{"compound": "orthorhombic Sr2PbO4 (strontium orthoplumbate)", "space_group": "Pbam", "method": "derived from HSE06, and from the study of self-trapping (r2SCAN+rVV10, with the carrier's self-interaction removed), with any spin-orbit correction", "computed bandgap with any SOC correction, minus the depth of the hole polaron level [eV]": 1.37}
{"compound": "rock-salt MnO", "space_group": "Fm-3m", "method": "r2SCAN+U+rVV10", "computed E_gap [eV]": 2.1, "observed": "band gap = 3.6 eV"}
{"compound": "orthorhombic InLiSeTe", "space_group": "I212121", "method": "HSE06", "computed E_g (direct) [eV]": 2.40, "computed band-gap energy (incl. SOC) [eV]": 2.15}
{"compound": "monoclinic Al2Cu2S3Te", "space_group": "C2", "system": "interstitial Mg (Mg_{i})", "method": "the study of a defect (r2SCAN, against HSE06's band edges)", "defect formation energy at mid-gap under the most favorable growth conditions [eV]": 3.10, "energy to form the interstitial from its elemental reservoir at a mid-gap Fermi level [eV]": 1.06}
{"compound": "rhombohedral InSSc2", "space_group": "R-3m", "method": "r²SCAN", "K_0 [GPa]": 81}
{"compound": "cubic Ba4Ir6O19", "space_group": "I23", "method": "r²SCAN", "magnetization M [μ_B/atom]": 0.0}
{"compound": "liberite (lithium beryllium silicate)", "method": "HSE06", "computed E_g (direct) [eV]": 8.37}
{"compound": "Ba2MnTiO5", "space_group": "Ima2", "system": "ion: O, by: vacancy, directions: 1", "method": "r2SCAN+U (on a learned potential's structures, which DFT didn't relax again where its forces were small, with any size correction from that potential's own relaxations)", "remark": "here with no correction for the supercell's size", "activation energy for oxygen migration by the vacancy mechanism along the most favourable path [eV]": 1.06}
{"compound": "orthorhombic Ba3O7Sr4", "space_group": "Immm", "method": "r²SCAN", "r2SCAN-calculated ε_inf": 3.70}
{"compound": "orthorhombic CoLa3O7", "space_group": "Cmcm", "method": "HSE06", "computed E_g (direct) [eV]": 0.60}
{"compound": "ilmenite-type MnNiO3", "system": "(0001)-oriented surface", "method": "r2SCAN+U", "valence band maximum below the vacuum level [eV]": 5.8}
{"compound": "orthorhombic S3Sc4Se", "space_group": "Cmmm", "system": "interstitial H (H_{i})", "method": "r²SCAN", "single-atom hydrogen binding energy in the host [eV]": -0.59, "volume occupied by a single inserted H atom [Å^3]": 4.8, "change in total magnetization of the cell upon insertion of one H atom [μ_B]": 0.00}
{"compound": "monoclinic Ga6Sc5Zr5", "space_group": "Cm", "method": "r²SCAN", "mass density [g/cc]": 5.51, "cohesive energy (E_coh) [eV/atom]": 4.68, "density of states at the Fermi energy [per eV per atom]": 0.756}
{"compound": "trigonal Al2NbRh3", "space_group": "P-3m1", "method": "r²SCAN", "remark": "the magnetic order is undecided", "energy gain of the FM state over the most stable alternative spin configuration [meV per magnetic atom]": 0.0}
{"compound": "orthorhombic AsInSi", "space_group": "Imm2", "method": "r2SCAN+rVV10", "mean atomic volume [Å³ per atom]": 25}
{"compound": "La2ZnO4", "space_group": "Pnma", "method": "r²SCAN", "hole polaron level depth (ε_pol − E_VBM) [eV]": 1.39, "E_ST (hole) [eV]": 0.57}
{"compound": "Ga16Ge7CS8", "space_group": "I-4", "method": "r2SCANh", "mean atomic volume [Å³ per atom]": 21}
{"compound": "orthorhombic Ge3Rh5", "space_group": "Pbam", "system": "(120)-oriented surface", "method": "r²SCAN", "vacuum work function [eV]": 4.7}
{"compound": "rhombohedral La2O5Sr2", "space_group": "R-3m", "method": "r²SCAN", "electronic part of the relative permittivity (ε_el)": 3.98, "lowest Γ-point optical vibrational wavenumber [cm-1]": 68, "top of the phonon spectrum at Γ with the LO–TO correction applied [cm-1]": 543}
{"compound": "tetragonal HfO6Ti2", "space_group": "P42/mnm", "system": "(110)-oriented surface", "method": "r²SCAN", "specific surface energy [J m-2]": 0.7}
{"compound": "hexagonal HScSn", "space_group": "P-6m2", "method": "r²SCAN", "mean atomic volume [Å³ per atom]": 16}
{"compound": "cubic strontium titanate", "method": "r2SCAN+rVV10", "electron band mass [m_0]": 0.68, "observed": "electron mass = 1.8 mₑ (roughly, a density-of-states mass, at light doping, below 9 K, from the electronic specific heat, on Nb-doped single crystals)"}
{"compound": "Sr3Ga4O9", "space_group": "P-1", "method": "DD-RSH-CAM with spin-orbit coupling", "computed excess of the smallest direct bandgap over the fundamental bandgap at the DD-RSH-CAM level [eV]": 0.05}
{"compound": "Zr2PtAl3", "space_group": "R-3m", "method": "r²SCAN", "ΔH_f [eV/atom]": -0.9}